DFT results

Tl₃BiF₆ (R3)
functional: DD-RSH-CAM with spin-orbit coupling
calculated Eg: 5.42 eV

Hf₂Pb (I4/mmm)
functional: DFT (PBEsol)
spin polarization P of the electric current (P < 0 for minority spin): 0.0 %
difference between the maximum and minimum plasma frequencies: 1.06 eV

LaNiAsH (P3m1)
functional: DFT (r2SCAN)
electrical resistivity due to phonon scattering at room temperature in the direction of highest conductivity, calculated with r²SCAN: 20.21 μΩ-cm
ratio of the largest to the smallest principal resistivity calculated with r2SCAN: 1.55
r2SCAN electron-phonon resistivity at 77 K in the Ziman approximation: 4.53 μΩ-cm
phonon-limited TCR at room temperature: 0.38 % per K
r2SCAN Drude scattering time τ at room temperature: 12.7 fs
Drude plasma frequency calculated with r2SCAN: 3.82 eV

α-GeSe (Pnma)
functional: r2SCAN+rVV10
enthalpy of formation: -0.20 eV/atom
experimental value: formation enthalpy -50.3 kJ/mol (298.15 K, fluorine combustion calorimetry)

LiCdBSe₃ (P2₁)
functional: r2SCAN+rVV10
enthalpy of formation: -0.61 eV/atom

TcRh4 (R-3m)
functional: DFT (r2SCAN)
V/N: 13.8 Å³/atom

Na₃LiTi₂O₆ (C2/m)
functional: hybrid DFT (HSE06)
calculated direct band gap: 5.02 eV
mass density: 3.58 g/cm³
signed distance to the hull of all other phases (positive above): 11 meV/atom

SrBeBiH (P3m1)
functional: r2SCAN+rVV10
V/N: 19.9 Å³/atom

HfGeTe (P4/nmm)
functional: DFT (r2SCAN)
electrical resistivity due to phonon scattering at room temperature in the direction of highest conductivity, calculated with r²SCAN: 19.96 μΩ-cm

Ba₂Rh₃Pt (R3̄m)
functional: DFT (r2SCAN)
mass density: 10.54 g/cm³
signed distance to the hull of all other phases (positive above): 15 meV/atom
cohesive energy: 4.71 eV/atom
density of states at the Fermi energy: 0.78 per eV per atom

KIr₂P₂ (I4/mmm)
functional: DFT (PBEsol)
V/N: 19.8 Å³/atom

BaBeAlI₇ (P1)
functional: r2SCAN+rVV10
minimum optical phonon frequency at q = 0: 12 cm⁻¹
highest Γ-point phonon frequency including LO–TO splitting: 486 cm⁻¹

Pt₂Au₃Al₁₀ (Immm)
functional: DFT (r2SCAN)
optical transmission window width above the lowest-energy plasmon: 0.00 eV
photon-energy span of the hyperbolic band: 0.00 eV
CIELAB chroma: 64
lightness in CIE L*a*b* colour space: 91
a* value: -10
b* value: 63

CaCu₂Si₂ (I4/mmm)
functional: DFT (r2SCAN)
V/N: 16.1 Å³/atom
experimental value: volume 16.32 Å³/atom (diffraction)

HgSeO₂F (P1̄)
functional: DFT (r2SCAN)
enthalpy of formation: -0.96 eV/atom

RhAuZn₂ (P4/mmm)
functional: DFT (PBEsol)
phonon-limited resistivity along the most conductive direction at room temperature: 8.18 μΩ-cm
ratio of the resistivity along the least conductive direction to that along the most conductive: 1.25
resistivity due to phonon scattering at 77 K, calculated with Ziman's formula: 1.74 μΩ-cm
phonon-limited TCR at room temperature: 0.35 % per K
τ_Drude(300 K): 17.2 fs
unscreened plasma energy ħω_p calculated with the PBEsol functional: 5.70 eV

CaSnP₂Se₆ (P2₁)
functional: DFT (r2SCAN)
V/N: 25.9 Å³/atom

TiMo (Fd3̄m)
functional: isotropic Eliashberg theory in PBEsol
Tc (isotropic Migdal–Eliashberg): 12.6 K
experimental value: Ti0.5Mo0.5 (alloy, β, Im-3m): superconducting temperature 1.8 K (polycrystal, quenched from 1100 °C, magnetic)

LiMgIn₂ (P4/mmm)
functional: r2SCAN, from the optical spectrum
free-carrier plasma frequency ωp: 8.16 eV

SnGeSe₂ (R3̄m)
functional: r2SCAN+rVV10
net magnetic moment μ: 0.00 μB/atom

InBP₂O₈ (I4̄)
functional: r2SCAN, static, by perturbation theory
powder-averaged static SHG coefficient: 1.63 pm/V
largest zero-frequency second-harmonic coefficient d for co-polarized fields: 2.22 pm/V

Ti₂NbAl (Fm3̄m)
functional: DFT (r2SCAN)
mass density: 5.35 g/cm³
signed distance to the hull of all other phases (positive above): 54 meV/atom
cohesive energy: 5.09 eV/atom
density of states at the Fermi energy: 0.84 per eV per atom

cavoite (CaV₃O₇)
functional: r2SCAN+U
V/N: 13.0 Å³/atom
experimental value: volume 12.98 Å³/atom (137 K, diffraction)

HfAuGa (P6̄m2)
functional: DFT (r2SCAN)
enthalpy of formation: -0.58 eV/atom

RbZn₄As₃ (R3̄m)
functional: r2SCAN+rVV10 with independent particles and r2SCAN+rVV10's gap
ion-clamped dielectric constant within the independent-particle approximation (IPA): 12.22
variation of the optical absorption onset with polarisation: 0.36 eV

BaSrAu₂Si₂ (P6̄m2)
functional: DFT (r2SCAN)
V/N: 25.8 Å³/atom

LiPd₂Zn (Fm3̄m)
functional: phonons alone in r2SCAN, at 300 K
r2SCAN electron mean free path at room temperature: 39.4 nm

Rb₂SnBr₆ (P3̄m1)
functional: r2SCAN+rVV10
V/N: 33.2 Å³/atom

MgPtAl₂ (Cmcm)
functional: anisotropic Eliashberg theory in PBEsol
anisotropic Eliashberg Tc: 0.0 K

Cu₂HgSiS₄ (I4̄)
functional: DFT (r2SCAN)
V/N: 19.3 Å³/atom

Hg6(PF6)Te4F3 (R3)
functional: an independent-particle absorption spectrum (r2SCAN, shifted to HSE06's gap)
birefringence Δn at 589 nm: 0.015
real refractive index (589 nm): 2.12
calculated optical absorption edge minus bandgap: 0.23 eV

CeIr₃As (P4mm)
functional: DFT (PBE)
enthalpy of formation: -0.59 eV/atom